DFT results

VMn2Si (Fm-3m), (110) surface, 4.0 Å film; DFT-PBE (remark: doubtful); work function 4.40 eV
ordered W0.5Mo0.5 (Cmmm), (0 1 0) surface plane, 13.5 Å thin film; DFT (r2SCAN); surface formation energy 3.27 J/m2
ThPd (Pnma), (001) surface, 5.8 Å film; DFT-PBEsol; DOS near EF (about ±0.2 eV) 1.398 states/eV per atom
CaAu5 (F-43m), neutral interstitial O atom, 24-atom simulation cell; DFT (r2SCAN); DOS near EF (about ±0.4 eV) 0.256 states/eV per atom
Cr3Si (Fm-3m); DFT-PBEsol; mean atomic volume 11.2 Å³/atom; vs experiment: Cr3Si (Pm-3n): volume = 11.81 Å³/atom (diffraction)
ordered Sb2S1.5Te1.5, substitutional I impurity at the Te site (site 1 of 3) in a sheet, 1-in-6 replacement; RPBE (remark: doubtful); work function 4.75 eV
Pb2SSe (P4/nmm), (100) surface, 8.6 Å film; DFT (r2SCAN); electron affinity (EA) 3.38 eV
Hg2STe (R3m), I substituting for Te, 1 in 7; DFT-PBEsol; substitution energy -0.42 eV
ordered In0.5Ga0.5AlO3 (R3), neutral Ga interstitial, 40-atom simulation cell; DFT-PBE; largest host-atom relaxation distance 0.430 Å
Cu3In2AlO6, slab cut parallel to the (100) plane, ≈14-Å-thick layer with the outermost O substituted by Se, indices in the ordered crystal's lattice basis; DFT-PBE; electron affinity (EA) 4.93 eV
KCaCO3F (P-6m2), (11-20) surface plane, 10.3 Å thin film; vdW-DF-cx; surface formation energy 0.63 J/m2
In2AlAsSb2 (P3m1), (11-20) surface plane, 4.5 Å thin film; DFT-PBE; electron affinity (EA) 3.70 eV
LaRu2P2 (I4/mmm), (1 0 1) surface plane, 3.8 Å thin film; DFT (r2SCAN); work function 4.36 eV
ScBi3S2Se2Te2, sheet; DFT (LDA); E_form -0.64 eV atom⁻¹
Pt4Tl2Bi3I3 (Cm), sheet, 1 layer; r²SCAN+D3(BJ) (remark: doubtful); electron affinity (EA) 3.55 eV
CoIrPdNi5Si8 (Pm); DFT (LDA) (remark: doubtful: it includes the strain energy of another functional's geometry); E_form -0.61 eV atom⁻¹